How well do first-principles methods describe BiVO4 (C2/c)?

### Volume
| source | value | notes |
|---|---|---|
| measured | 12.88 Å³/atom | 295 K, diffraction |
| measured | 12.93 Å³/atom | 4 K, diffraction |
| DFT-r2SCAN | 15.18 Å³/atom | calculated |

### Density
| source | value | notes |
|---|---|---|
| measured | 6.95 g/cm³ | clinobisvanite |
| DFT-r2SCAN | 5.91 g/cm³ | calculated |